Simulation summary

1. LuPO4 in P6422: MACE-MPA-0 (machine-learned potential) volume 13.8 Å³/atom [lab value: LuPO4 (I41/amd): volume 11.44 Å³/atom (298 K, diffraction)]
2. alpha-Si3N4 in P31c, -2% biaxial strain in the (0001) plane: PET-OMat-S (machine-learned potential) volume 10.4 Å³/atom [lab value: unstrained Si3N4 (P31c): volume 10.49 Å³/atom (diffraction)]
3. manganese(II) sulfide (MnS) in R-3m: WC volume 16.2 Å³/atom [lab value: MnS (F-43m): volume 21.95 Å³/atom (diffraction)]
4. AgAsS2 in R-3m: revPBE+D3 volume 18.9 Å³/atom [lab value: AgAsS2 (R-3): volume 21.44 Å³/atom (diffraction)]
5. Pb6S3SeTe2 in C2/m: r²SCAN volume 29.7 Å³/atom
6. ordered Al0.5Ga0.5N in P4/mmm: PBE+D3(BJ) volume 8.9 Å³/atom
7. defect chalcopyrite mercury indium selenide, (001)-plane biaxial strain: +1.5%: PET-MAD-S 1.6 (machine-learned potential) volume 29.8 Å³/atom [lab value: unstrained HgIn2Se4 (I-4): volume 28.00 Å³/atom (diffraction)]
8. Mn2CoBGe in I4/mcm: PBE volume 11.2 Å³/atom